First-principles data

| crystal | space group | system | measured | functional | result |
|---|---|---|---|---|---|
| DyMn6Sn6 | P6/mmm | - | a = 5.529, c = 9.013 Å | DFT (PBE) | lattice parameter a 5.451 Å; lattice parameter c 8.983 Å |
| InOH | Fddd, No. 70 | - | - | DFT (PBE) | lattice parameter a 7.534 Å; unit-cell parameter b 7.801 Å; lattice parameter c 10.07 Å; ρ 5.915 g cm⁻³; average nearest-neighbor distance 2.051 Å |
| GaAlNAs | P3m1, No. 156 | ε_biax = -1.6% in the (0001) plane | - | DFT (PBEsol) | lattice parameter a 3.464 Å; lattice parameter c 6.041 Å; ρ 4.911 g cm⁻³; average nearest-neighbor distance 2.075 Å; shortest center-to-vertex distance in the Ga coordination polyhedron 1.971 Å; first-shell Ga bond distance (max.) 1.971 Å |
| lithium manganese vanadium fluoride LiMnVF6 | P4_2nm, No. 102 | ε_biax = -1.5% in the (110) plane | unstrained LiMnVF6 (P42nm): a = 4.735, c = 9.41 Å (293 K, diffraction); unstrained LiMnVF6 (trigonal, LiMnGaF6 type, P321): density = 3.705 g/cm³ (X-ray density) | DFT (r2SCAN) | lattice parameter a 4.679 Å; lattice parameter c 9.225 Å; ρ 3.731 g cm⁻³; average nearest-neighbor distance 1.960 Å; shortest center-to-vertex distance in the Li coordination polyhedron 1.958 Å; first-shell Li bond distance (max.) 2.069 Å |
| Hf-Ti-W-Mo compound HfTiW2Mo2 | Imm2, No. 44 | ε_biax = -2% in the (001) plane | - | DFT (PBEsol) | lattice parameter a 5.123 Å; unit-cell parameter b 5.191 Å; lattice parameter c 7.611 Å; ρ 12.89 g cm⁻³; average nearest-neighbor distance 2.724 Å; shortest center-to-vertex distance in the W coordination polyhedron 2.590 Å |
| PdAgCu2 | P4/mmm | +0.75% biaxial strain in the (001) plane | - | DFT (PBEsol) | lattice parameter a 3.963 Å; lattice parameter c 3.441 Å; ρ 10.49 g cm⁻³; average nearest-neighbor distance 2.624 Å; shortest center-to-vertex distance in the Cu coordination polyhedron 2.624 Å; first-shell Cu bond distance (max.) 2.802 Å |
| silver sodium chloride AgNa4Cl5 | Immm, No. 71 | ε_biax = -1.5% in the (001) plane | - | DFT (PBEsol) | lattice parameter a 3.891 Å; unit-cell parameter b 5.478 Å; lattice parameter c 19.83 Å; ρ 2.962 g cm⁻³; average nearest-neighbor distance 2.739 Å; shortest center-to-vertex distance in the Cl coordination polyhedron 2.739 Å |
| rhombohedral germanium telluride | - | - | a = 4.165, c = 10.67 Å (rhombohedral distorted rocksalt, 309 K, hexagonal setting, neutron powder diffraction), density = 6.14 g/cm³ | DFT (PBEsol) | lattice parameter a 4.163 Å; lattice parameter c 10.48 Å; ρ 6.339 g cm⁻³; average nearest-neighbor distance 2.829 Å |
| lithium silver zinc germanide Li4Ag2ZnGe | R3m, No. 160 | - | - | DFT (PBEsol) | lattice parameter a 4.374 Å; lattice parameter c 21.41 Å; ρ 5.358 g cm⁻³; average nearest-neighbor distance 2.643 Å; shortest center-to-vertex distance in the Ge coordination polyhedron 2.657 Å; first-shell Ge bond distance (max.) 2.683 Å |
| sodium scandium tungsten oxide NaScW2O8 | I-4, No. 82 | - | NaScW2O8 (P2/c): density = 6.34 g/cm³ (single crystal) | DFT (r2SCAN) | lattice parameter a 5.066 Å; lattice parameter c 10.92 Å; ρ 6.680 g cm⁻³; average nearest-neighbor distance 1.889 Å |
| BiIn3O6 | R3 | - | - | DFT (PBEsol) | lattice parameter a 5.653 Å; lattice parameter c 14.73 Å; ρ 7.934 g cm⁻³; average nearest-neighbor distance 2.161 Å; shortest center-to-vertex distance in the O coordination polyhedron 2.124 Å; first-shell O bond distance (max.) 2.433 Å |
| TiNb2Mo5 | Cm | -1.6% biaxial strain in the (001) plane | - | DFT (r2SCAN) | lattice parameter a 9.419 Å; unit-cell parameter b 4.434 Å; lattice parameter c 6.452 Å; ρ 9.297 g cm⁻³; average nearest-neighbor distance 2.709 Å; shortest center-to-vertex distance in the Nb coordination polyhedron 2.693 Å |
| aluminum gallium nitride AlGa2N3 | Cc, No. 9 | under uniaxial strain of -1.5% in the [100] direction | - | DFT (PBEsol) | lattice parameter a 5.376 Å; unit-cell parameter b 9.507 Å; lattice parameter c 5.441 Å; ρ 5.254 g cm⁻³; average nearest-neighbor distance 1.903 Å; shortest center-to-vertex distance in the Ga coordination polyhedron 1.936 Å |
| Pr5Mn11Ni6 | Cmmm | - | - | DFT (PBE) | lattice parameter a 13.43 Å; unit-cell parameter b 14.32 Å; lattice parameter c 4.065 Å |
| HfTiIr2Si4 | Pm | - | - | DFT (PBEsol) | lattice parameter a 4.687 Å; unit-cell parameter b 3.865 Å; lattice parameter c 6.405 Å; ρ 10.35 g cm⁻³; average nearest-neighbor distance 2.419 Å; ∠(a, c) of the conventional cell 90.91 degrees |
| magnesium metastannate | R3m, No. 160 | ε_biax = +1% in the (0001) plane | - | rev-vdW-DF2 | lattice parameter a 3.300 Å; lattice parameter c 22.36 Å; ρ 4.511 g cm⁻³; average nearest-neighbor distance 2.046 Å; shortest center-to-vertex distance in the O coordination polyhedron 1.906 Å; first-shell O bond distance (max.) 2.147 Å |